Computed values

With r²SCAN, we obtain for Sc₂ZnSnO₆ (space group R3) an average volume per atom of 11.6 Å^3/atom.
Calculations on V (space group Pm-3n) with optB86b-vdW yield an average volume per atom of 13.4 Å^3/atom. Measurements on V (Im-3m) find a volume of 13.85 Å³/atom (300 K, diffraction).
Calculations on LiRbS (space group P42/mmc) with PBEsol+D3 yield an average volume per atom of 28.6 Å^3/atom. When LiRbS (P4/nmm) is measured, the volume is 23.67 Å³/atom (diffraction).
Calculations on CuAgGa₂S₂Se₂ (space group P1) with MACE-MPA-0 (machine-learned potential) yield an average volume per atom of 22.4 Å^3/atom.
Calculations on CdZn₅S₅Se (space group P3m1) with PET-OMAD-S (machine-learned potential) yield an average volume per atom of 20.6 Å^3/atom.
Calculations on V₂PdAuS₄ (space group P-3m1) with PET-MAD-S 1.6 (machine-learned potential) yield an average volume per atom of 16.4 Å^3/atom.
Calculations on In₂B₂AsP₃ (space group Pm) with LDA yield an average volume per atom of 17.7 Å^3/atom.
With HSE, we obtain for Sn₂SSe (space group I4₁/amd) (at 2 gigapascals) an average volume per atom of 25.1 Å^3/atom.
Calculations on YZrP₂ (space group R-3m) with optB88-vdW yield an average volume per atom of 20.5 Å^3/atom.
With GAM, we obtain for AlGa₂NAs₂ (space group Imm2) ([100] axis strained uniaxially by +0.75%) an average volume per atom of 19.4 Å^3/atom.
Calculations on InAl7N5AsP2 (space group Pm) (-2% uniaxial strain along [010]) with HSE yield an average volume per atom of 14.3 Å^3/atom.
Calculations on SrRhSn (space group P4/nmm) ([110] axis strained uniaxially by +3%) with r²SCAN yield an average volume per atom of 26.1 Å^3/atom.
With SevenNet-l3i5 (machine-learned potential), we obtain for PbTi₂SnO₆ (space group Amm2) an average volume per atom of 14.3 Å^3/atom.
With SevenNet-0 (machine-learned potential), we obtain for Sr6SnPbNF (space group F-43m) an average volume per atom of 29.8 Å^3/atom.
With WC, we obtain for BaCa₂As₂ (space group P-3m1) an average volume per atom of 32.1 Å^3/atom.
Calculations on CdHgTe₂ (space group Pmn2₁) with HSE yield an average volume per atom of 37.2 Å^3/atom.
Calculations on BaSi2 (space group P4332) with r²SCAN yield an average volume per atom of 25.5 Å^3/atom. Experimentally, BaSi2 (P-3m1) has a volume of 25.20 Å³/atom (diffraction).
With BEEF-vdW, we obtain for Cs₂SrCaBr₆ (space group Fm-3m) an average volume per atom of 42.1 Å^3/atom.
With r²SCAN, we obtain for SrRu₂O₆ (space group P-31m) an average volume per atom of 13.6 Å^3/atom.
With r²SCAN, we obtain for MgHgS₂ (space group Pmc2₁) an average volume per atom of 24.3 Å^3/atom.
With r2SCAN+D3(BJ), we obtain for VMoO₅ (vanadyl molybdate) (space group P4/n) an average volume per atom of 12.8 Å^3/atom. In experiments on VMoO5 (P4/n), the volume is 13.30 Å³/atom (diffraction).
With SevenNet-l3i5 (machine-learned potential), we obtain for Hf₂GaC (space group R-3m) ([11-20] axis strained uniaxially by +0.75%) an average volume per atom of 16.5 Å^3/atom.
Calculations on TaCoGe (space group P4/nmm) (-0.75% uniaxial strain along [001]) with r2SCAN+SOC yield an average volume per atom of 13.9 Å^3/atom.
With PET-OMat-S (machine-learned potential), we obtain for BeCdSn2SbAs3 (space group Cm) an average volume per atom of 27.3 Å^3/atom.